{"formula": "RbScS2", "sg": "R-3m, #166", "xc": "PBEsol", "volume [A^3/atom]": 23.5, "observed": "volume 23.98 Å³/atom (293 K, diffraction)"}
{"formula": "TiTaNbIr", "sg": "F-43m, #216", "xc": "PBEsol", "elastic modulus C44 [GPa]": 86.35, "νH": 0.315, "longitudinal sound velocity vl (polycrystalline) [km s⁻¹]": 5.140, "vt (polycrystal) [km s⁻¹]": 2.671, "θD from elastic constants [K]": 354.5}
{"formula": "CsAgH2I4", "sg": "I422, #97", "case": "cell parameters taken from CsKH2I4", "xc": "HSE06", "calculated minimum vertical band gap [eV]": 1.829}
{"formula": "Ir5InAl4", "sg": "P4/mmm, #123", "xc": "PET-MAD-S 1.6 (machine-learned potential)", "bulk elastic modulus [GPa]": 197}